Calculated properties

At the DFT-r2SCAN level, zinc metasilicate (ZnSiO$_3$) (Pbcm) shows a calculated energy gap of 4.04 eV.
According to HSE06@PBE, ordered AlP$_{0.5}$As$_{0.5}$ (Cm) has a calculated energy gap of 2.12 eV.
At the DFT-PBEsol level, BiInGa$_2$O$_6$ (R3) (sheared by +3.6% between the [1$\bar{1}$00] and [0001] axes) shows a calculated energy gap of 1.81 eV.
According to r2SCAN+rVV10, beryllium (Be) (P6$_3$/mmc) has a calculated energy gap of 0.00 eV. In the lab, Be (P63/mmc) shows a band gap of 0 eV (a metal, no gap).
According to SCAN, InAlSb2 (R3m) (at 8 GPa) has a calculated energy gap of 0.81 eV.
At the DFT-PBEsol level, rock-salt calcium telluride shows a calculated energy gap of 1.50 eV. Measurements on CaTe (Fm-3m) find an optical gap of 4.1 eV.
At the rSCAN level, RbGaCuAs2 (P-4m2) (at 4 GPa) shows a calculated energy gap of 0.00 eV.
At the DFT-r2SCAN level, Cs$_2$K$_3$LiO$_2$Te (P$\bar{4}$m2) shows a calculated energy gap of 0.89 eV.